[r2SCAN meta-GGA] 3R-tungsten disulfide, 2D form, 2-layer (remark: doubtful): IP = 5.45 eV [observed: WS2 (R3m): ionisation energy = 5.74 eV (film, 1 layer)]
[RPBE] zircon-type yttrium orthovanadate(110) slab, film 5.0 angstroms in thickness: IP = 7.42 eV
[PBE+D3(BJ)] In₂SSe₂ in Cm, 2D form, 2-layer (remark: doubtful): IP = 6.23 eV
[r²SCAN+D3(BJ)] Mo₂S₃Te in Cm, 2D form, 1-layer slab: IP = 5.58 eV
[DFT (PBE)] w-BN in P63mc, (11-20) surface, 5.1 Å film: IP = 6.56 eV
[DFT (PBE)] 3C-silicon carbide(110) slab in F4̄3m, film thickness: 10.8 Å, termination: H: IP = 5.09 eV
[DFT (PBEsol)] zinc metastannate(001) slab in C2/m, film 17.6 angstroms in thickness: IP = 7.72 eV
[PBE+D3(BJ)] Bi2Sb2SeTe5 in P2/m, sheet, 2 layers: IP = 4.88 eV
[DFT (PBEsol)] TiGeO₄(010) slab in Cmmm, film 6.4 angstroms in thickness: IP = 7.88 eV
[DFT (PBEsol)] PdSeS(001) slab in P2₁/c, film 5.8 angstroms in thickness: IP = 5.27 eV
[DFT (PBEsol)] Li2SiO3 in Cmc21, (110) surface, 9.3 Å film: IP = 5.82 eV
[HSE06 hybrid DFT] GeSiO₄(110) slab in I4₁md, film 4.3 angstroms in thickness: IP = 9.95 eV